formula; symmetry; case; observed; functional; remark; result
V3W2Al; P4/mmm; (101) surface, 11.7 Å film; -; HSE06; -; electronic density of states near the Fermi level (within about 0.2 eV) 0.632 states/eV per atom
(001) Ir₂Si surface; Pnma, No. 62; 7.6 Å thick film; -; PBEsol; -; electron work function 5.11 eV
Ni₂SrAs₂O₈; R3̄, No. 148; neutral point defect As_Ni, supercell size: 52 atoms; -; PBEsol; -; "total spin magnetic moment of the cell 13 μ_B; largest local spin magnetic moment μ_spin 1.537 μ_B"
strontium dialuminate; C2/c, No. 15; point defect Te_Al (site 1 of 2), substituted fraction x = 1/8; -; LDA; doubtful: it includes the strain energy of another functional's geometry; substitution energy E_sub 8.00 eV
OsAcRb₂O₆; Fm3̄m, No. 225; point defect Ba_Rb, substituted fraction x = 1/8; -; r2SCAN; doubtful; substitution energy E_sub -2.83 eV
Au₄ZrLi; F4̄3m, No. 216; -; -; MS0; -; mean atomic volume 18.1 Å³/atom
(101̄0) barium iridium trioxide surface; P6₃mc, No. 186; 19.8 Å thick film; bulk BaIrO3 (9R, C2/m): optical gap = 0.15 eV (single crystal, approximate, gap opening below the 180 K magnetic transition); HSE06; -; calculated energy gap 0.00 eV
(112̄0) yttrium hypocarbide surface; P3̄m1, No. 164; 7.1 Å thick film; Y2C (R-3m): work function = 2.9 eV (polycrystal, photoelectron spectroscopy); PBEsol; -; electron work function 2.78 eV